DFT results

A neutral carbon vacancy (V(C)) in MoNb₄CN₄ in P3m1, #156 (pure-element reservoirs, 40-atom supercell) was studied in r²SCAN, where its E_form equals 3.02 eV.
Within vdW-DF2, a neutral phosphorus-on-aluminum antisite defect (P(Al)) (site 4 of 4) in Al₄Ga₂N₅P in P3m1, #156 (36-atom supercell) is found to have an electronic density of states near the Fermi level (within about 0.4 eV) of 0.057 states/eV per atom.
Pb substituting for In in InGa5S6 in P3m1 (1 in 4) was studied in MACE-MPA-0+D3(BJ) (machine-learned potential), where its substitutional energy equals 1.19 eV.
A (100)-oriented surface of InPtRhSc in I-4m2, #119 (film 12.8 angstroms in thickness) was studied in optB88-vdW (remark: doubtful: it includes the strain energy of another functional's geometry), where its specific surface energy equals 1.56 J m-2.
A neutral molybdenum vacancy (Vac(Mo)) (site 2 of 6) in Mo₁₄VHf in Cmmm, #65 (32-atom supercell) was studied in HSE06, where its electronic density of states near the Fermi level (within about 0.4 eV) equals 0.520 states/eV per atom.
Ti₃ZrSi₄O₁₆ in C2, #5 was studied in r²SCAN, where its mass per unit volume equals 4.571 g cm⁻³, its mean NN distance equals 1.713 angstrom, its unit cell dimension a equals 6.521 angstrom, its unit cell dimension b equals 10.30 angstrom, its lattice parameter c equals 6.523 angstrom and its lattice parameter β (conventional cell) equals 90.00 deg.
Fe₂Ti₂Zr₂As₃ in Amm2, #38 was studied in PET-OMat-S (machine-learned potential) (remark: doubtful: it relaxed to a cell whose proportions differ from the given one's by over 8%), where its transverse acoustic velocity v_T in polycrystalline form equals 3.218 km/s and its Θ_D (elastic) equals 424.3 K.
The (100) surface of In2AlNAs2 in I-4m2 (4.0 Å film) was studied in r2SCAN+D3(BJ), where its specific surface energy equals 0.71 J m-2.
Within r²SCAN, a neutral gallium-on-iodine antisite defect (Ga(I)) (next to 2 Ga, 3 K and 1 Na) in GaNaK₂I₄ in P2/m, #10 (32-atom supercell) is found to have a net spin magnetic moment per cell of 2 μ_B and a largest atomic spin magnetic moment of 0.411 μ_B.
Bismuth incorporated on the sulfur sublattice (Bi(S)) (site 2 of 3) in Pb₆S₅Te in P-3m1, #164 (on 1 of 15 sublattice sites) was studied in PBEsol0, where its computed largest spacing between adjacent energy levels near the Fermi level equals 0.584 eV and its computed occupied-unoccupied gap equals 0.000 eV.
Within GGA-PBEsol, a (100)-oriented surface of Pt₇MnSi₂ in I4/mmm, #139 (film 3.9 angstroms in thickness) (remark: not the ground state) is found to have a magnetic moment per atom of 0.47 μB per atom.
Within LDA, Y₆C₂N in C2/m, #12 is found to have an electronic density of states near the Fermi level (within about 0.2 eV) of 0.914 states/eV per atom.
A neutral phosphorus vacancy (V(P)) (site 6 of 6) in Al₂Ga₃InP₆ in Pmm2, #25 (pure-element reservoirs, 24-atom supercell) was studied in PET-OMat-S (machine-learned potential), where its E_form equals 3.34 eV.
Within HSE06, Cd₂Si in Fm-3m, #225 is found to have an electronic density of states near the Fermi level (within about 0.4 eV) of 0.166 states/eV per atom.
AlLaSi₂ in P-3m1, #164 was studied in r2SCAN+SOC (remark: doubtful: it includes the strain energy of another functional's geometry), where its formation enthalpy equals -0.57 eV atom⁻¹.
HgLiRb₂F₆ in Fm-3m, #225 was studied in LDA, where its bulk modulus equals 62 GPa.
In the lab, ZrTiO4 (orthorhombic alpha-PbO2 type, disordered, Pbcn) shows a formation enthalpy of -2015 kJ/mol (powder, 298 K, oxide-melt solution calorimetry with tabulated oxide enthalpies). Within MACE-MPA-0 (machine-learned potential), ordered Zr₀.₅Ti₀.₅O₂ in I4₁md, #109 is found to have a formation enthalpy of -3.30 eV atom⁻¹.
Within HSE06, Bi₂Ba₅O₂ in C2/m, #12 is found to have a computed E_gap of 1.42 eV.
Within GGA-PBEsol, the (110) surface of La2YNi in P4mm (7.4 Å film) is found to have a specific surface energy of 0.94 J m-2.
Within PBEsol+SOC, hexagonal Re₂U is found to have an electronic density of states near the Fermi level (within about 0.4 eV) of 1.776 states/eV per atom.
Within GGA-PBEsol, K4LiCuAsSb in Cm is found to have a m_e* of 0.22 m_0.
2H-SnS₂ was studied in r2SCAN+D3(BJ)-ATM+SOC, where its mean atomic volume equals 23.2 Å³ per atom.
Sb substituting for Se in Ag2InGaSe2Te2 in C2 (1 in 8) was studied in GGA-PBEsol (remark: doubtful), where its substitutional energy equals 1.34 eV.
Pd₉MoMg₂ in P4/mmm, #123 was studied in vdW-DF3-opt1, where its electronic density of states near the Fermi level (within about 0.4 eV) equals 0.792 states/eV per atom.
Within GAM, Pb substituting for Si in La2AlSi in Pmc21 (1 in 8) (remark: doubtful: it includes the strain energy of another functional's geometry) is found to have a substitutional energy of 0.80 eV.
The (100) surface of LaNi2Si2 in P4/nmm (4.0 Å film) was studied in HSE06, where its computed E_gap equals 0.00 eV.
A (100)-oriented surface of TbOCl in P4/nmm, #129 (film 3.9 angstroms in thickness) was studied in HSE06, where its largest atomic spin magnetic moment equals 5.866 μ_B.
Within GGA-PBEsol, ZnAgMg₂Ba in I4mm, #107 (remark: without LO-TO splitting) is found to have a highest phonon wavenumber at q = 0 (without LO–TO splitting) of 223 cm-1.
A neutral silicon-on-platinum antisite defect (Si(Pt)) in PtCa₂Si in R3m, #160 (pure-element reservoirs, 28-atom supercell) was studied in GGA-PBEsol (remark: doubtful), where its E_form equals 1.28 eV.
A neutral tellurium-on-scandium antisite defect (Te(Sc)) in ScTe in P4/nmm, #129 (32-atom supercell, Sc-rich conditions) was studied in r²SCAN, where its E_form equals 3.95 eV.
Manganese incorporated on the titanium sublattice (Mn(Ti)) in Cr₄TaTi in F-43m, #216 (on 1 of 4 sublattice sites) was studied in AM05 (remark: doubtful: it includes the strain energy of another functional's geometry), where its substitutional energy equals 1.39 eV.
A neutral palladium vacancy (V(Pd)) in Pd₃YSe₄ in Pm-3n, #223 (pure-element reservoirs, 32-atom supercell) was studied in r²SCAN, where its E_form equals 0.39 eV.